Rh₃PtNi₂Al₆ in P4mm, under biaxial strain of -0.75% in the (001) plane; r2SCAN; calculated E_gap 0.00 eV
InGaAlP₃ in P3m1; PBEsol; calculated E_gap 1.06 eV
SbOBr, sheet; HSE06; calculated E_gap 2.43 eV
InGaAs₂ in P3m1, under biaxial strain of -0.5% in the (0001) plane; r2SCANh; calculated E_gap 0.30 eV [expt.: Ga0.5In0.5As (alloy): band gap = 0.8 eV (polycrystal, 100 K, direct, n = 5e16 to 2.5e18 cm-3, photoconductivity)]
MoW₃S₂Se₆, isolated sheet, in-plane strain: +1.5%, biaxial; PBE; calculated E_gap 1.41 eV
1T-SnSe2 in P-3m1; HSE06; calculated E_gap 0.98 eV [expt.: band gap = 1.21 eV (1T layered hexagonal (trigonal), 77.6 K, scanning tunneling spectroscopy)]
B₆N₅P in R32; HSE06@PBE; calculated E_gap 2.65 eV
Te3MoO12 in P4/m; HSE06@PBE; calculated E_gap 2.00 eV